[r2SCAN] PrPdCd₄ [Cmmm]: ΔEf = -0.37 eV/atom
[r2SCAN, of the electrons alone, at long wavelengths] CsYCdSe₃ [Cmcm]: birefringence = 0.319, refraction index = 2.255
[optB86b-vdW] TaRhP [Pnma]: density = 12.34 g/cm³, formation energy ΔEcp relative to the most competing phases = 26 meV/atom, density of states at the Fermi energy = 0.62 per eV per atom
[r2SCAN, from the Fermi surface] Pd2Be11 [R3m]: average plasma frequency = 3.20 eV
[r2SCAN] Sc₂CBr [P6₃/mmc]: density = 4.45 g/cm³, cohesive energy Ec = 5.44 eV/atom, density of states at the Fermi energy = 0.566 per eV per atom
[r2SCAN+rVV10] Na₂SnGeBr₆ [R3]: density = 3.73 g/cm³, formation energy ΔEcp relative to the most competing phases = 30 meV/atom, cohesive energy Ec = 2.98 eV/atom
[r2SCAN] CuMg₂TaO₅ [P1]: magnetization M = 0.00 μB/atom
[r2SCAN+D4] TiGe₂F₆ [C2/m]: density = 3.50 g/cm³, formation energy ΔEcp relative to the most competing phases = 205 meV/atom
[a calculation of masses (PBEsol's bands fitted to HSE06's, with spin-orbit coupling)] ZrCl₂ [P6̄m2]: HSE06 Fermi surface complexity factor for electrons = 4.2, density of states effective mass for electrons mde with the HSE06 hybrid functional = 1.89 m₀, effective mass m* of electrons along the axis of smallest mass from the HSE06 hybrid functional = 0.73 m₀, HSE06 electron effective mass along the heaviest direction = 0.73 m₀, minimum vertical separation between the two lowest conduction bands near the CBM (HSE06) = 0.77 eV, assured Nv*K* for electrons (HSE06) = 4.2
[r2SCAN] GaAl3O6 [R3]: average electron effective mass = 0.41 m₀
[r2SCANh] Sc₃RuC₄ [Immm]: average volume per atom = 11.4 Å3/atom [measured: volume = 11.51 Å³/atom (293 K, diffraction)]
[r2SCAN+rVV10] NaRaF₃ [Pm3̄m] (remark: without LO-TO splitting): highest Γ-point phonon frequency = 469 cm^-1
[PBE, for the best-conducting or the mean polarisation] ScCuSi [Pnma], wavelength: 633, thickness: 10: lowest plasmon energy for the most conductive or the average polarisation = 15.81 eV
[r2SCAN+rVV10] InCl [Fm3̄m]: ΔEf = -0.91 eV/atom [measured: InCl (II): formation enthalpy = -44.5 kcal/mol (298 K)]
[G0W0@r2SCAN] InOI [Pmmn], start: r²SCAN: lowest direct r2SCAN+G0W0 bandgap = 2.88 eV, minimum direct gap minus fundamental gap from G0W0 on top of r2SCAN = 0.23 eV
[r2SCAN+rVV10 with independent particles and HSE06's gap] GaSn₂Br₅ [P1̄]: ion-clamped dielectric constant within the independent-particle approximation (IPA) = 5.78, Abbe's number = 10.5, variation of the optical absorption onset with polarisation = 0.18 eV, theoretical maximum solar cell efficiency for a film 500 nm thick = 2.4 %, α at λ = 589 nm = 0.00 per μm